r2SCAN+rVV10 gives Y2SrS3 (P-3m1) (ordering with P3m1 symmetry, 33% of pairs unlike) (remark: doubtful: a label or description may not fit the structure that was computed) a DOS near EF (about ±0.4 eV) of 0.344 states/eV per atom.
AM05 gives C2Si3 (Imma) (external pressure of 4.5 GPa) a computed bandgap energy of 0.0 eV.
PBEsol predicts that ZnCdCs2F6 (P4/mmm) (ordering with P4/mmm symmetry, 33% of pairs unlike) has an atomic volume of 16 Å3/atom.
SevenNet-0 (machine-learned potential) predicts that MnHgMg2Te4 (P3m1) (remark: not the ground state) has an arithmetic mean of the Voigt and Reuss shear moduli of 10.07 GPa, a VRH Young's modulus of 27.63 GPa, an elastic tensor component C11 of 50.71 GPa, an elastic tensor component C12 of 31.62 GPa, an elastic tensor component C13 of 26.94 GPa and an elastic tensor component C33 of 51.28 GPa.
PET-OMat-S (machine-learned potential) gives Nb3HfN2 (P4mm) a lowest zone-center optical phonon frequency (negative if imaginary) of 108.5 cm^-1.
PBEsol gives Mn2Co4AlGe (R-3m) a bulk elastic modulus of 221 GPa.
DSH gives SrLaScO4 (I4mm) a computed smallest valence-to-conduction band gap at the same k-point of 6.108 eV.
PET-OMAD-S (machine-learned potential) predicts that Hf2VPt (P4/mmm) has a bulk elastic modulus of 154 GPa.
rev-vdW-DF2 predicts that H4ZnO2F2 (C2/m) has an atomic volume of 8 Å3/atom.
rVV10+SOC gives α-oxygen (-3% (100) biaxial strain) a largest atomic spin magnetic moment of 0.809 μB and a largest magnitude of the atomic orbital moment μL of 0.001 μB.
PBEsol predicts that ZnNiRhMn (Pmmm) has a bulk elastic modulus of 189 GPa.
rev-vdW-DF2 gives bismuth tungsten oxide (Bi2WO6) (Aea2) (-1% (100) biaxial strain) a computed bandgap energy of 2.3 eV.
DD-RSH-CAM gives Sb4TeSe3Cl4 (P3m1) (-2.4% (0001) biaxial strain, out-of-plane dimension fixed) a computed smallest valence-to-conduction band gap at the same k-point of 1.768 eV.
HSE06 predicts that CoPtAl2 (P21) (+1.5% uniaxial strain along [100]) has a magnetic moment of 0.3 μ_B/atom.
r²SCAN predicts that AlZr7N2 (Fm-3m) has an atomic volume of 18 Å3/atom.
rVV10 predicts that arsenic sulfoiodide (AsSI) (P-1) has a bulk elastic modulus of 16 GPa.
r2SCAN-L predicts that NiIr3Si2 (Fmmm) has a DOS near EF (about ±0.4 eV) of 0.615 states/eV per atom.
PET-OMAD-S (machine-learned potential) predicts that Cd4PbS3Se2 (C2/m) has a lowest zone-center optical phonon frequency (negative if imaginary) of 45.41 cm^-1.
r²SCAN gives BiTi2Sb3 (Fmm2) a formation energy per atom of -0.3 eV per atom.
SCAN+rVV10 predicts that FeCuSb (P4/nmm) has a DOS near EF (about ±0.2 eV) of 0.404 states/eV per atom, a DOS spin polarization near EF of -25.32 % and a largest atomic spin magnetic moment of 2.679 μB. When it is measured, the ordered moment is 1.5 μB (for Fe, neutron powder diffraction).
rev-vdW-DF2 gives MoSeTe (Cm) a formation energy per atom of -0.5 eV per atom.
TM gives IrSbTe (P213) (+2% biaxial strain in the (111) plane) an electron effective mass m* of 0.75 m_0.
PBEsol predicts that Al4Ir2Fe (P4/mmm) has a formation energy per atom of -0.6 eV per atom.
rVV10 predicts that B2 FeCo (Pm-3m) has a DOS near EF (about ±0.2 eV) of 0.819 states/eV per atom, an average vF of 3.673 10⁵ m/s, a DOS spin polarization near EF of -61.02 %, a largest atomic spin magnetic moment of 2.784 μB, a magnetocrystalline anisotropy energy (positive for an easy axis) of 0.000 meV/atom and a uniaxial magnetocrystalline anisotropy constant Ku (positive for easy axis) of 0.000 MJ/m³. In the lab, it shows an ordered moment of 2.9 μB (for Fe). In the lab, Fe0.5Co0.5 (alloy) shows a magnetic anisotropy constant of -0.0068 MJ/m³ (293 K, K1).
r2SCAN+D3(BJ) predicts that CH3Cl3Sn (Pnma) (+1.2% shear strain between [001] and [010]) has a mean NN distance of 1.685 Å, a minimum first-shell distance around Sn of 2.116 Å and a largest Sn–ligand distance in the first coordination shell of 2.659 Å.
PBEsol gives TaYMgSrO6 (F-43m) a computed smallest valence-to-conduction band gap at the same k-point of 3.163 eV.
PBEsol gives Sn2NbTiAs2 (P4mm) (remark: without LO-TO splitting) a maximum zone-center phonon frequency (no LO-TO splitting) of 282 cm^-1.
HSE06 predicts that SiO2 (P1) (+2% uniaxial strain along [100], other dimensions held) has a mean NN distance of 1.615 Å, a minimum first-shell distance around Si of 1.603 Å and a largest Si–ligand distance in the first coordination shell of 1.637 Å.
PET-OMat-S (machine-learned potential) gives NiRhAl4 (Cmmm) a formation energy per atom of -0.6 eV per atom.
PBEsol+SOC gives Co3FeSc4 (P4/mmm) a largest atomic spin magnetic moment of 0.309 μB and a largest magnitude of the atomic orbital moment μL of 0.029 μB.
r²SCAN predicts that Ni3P2 (P-4m2) (+2% uniaxial strain along [100]) has a cell parameter along the c axis of 5.764 Å, a volumetric mass density of 6.535 g cm⁻³, a mean NN distance of 2.192 Å, a minimum first-shell distance around P of 2.183 Å, a largest P–ligand distance in the first coordination shell of 2.374 Å and a ⟨ε⊥⟩ of -0.772 %.
PET-OMat-S (machine-learned potential) predicts that Y3Co2Sn4 (P-6) (remark: without LO-TO splitting) has a maximum zone-center phonon frequency (no LO-TO splitting) of 191 cm^-1.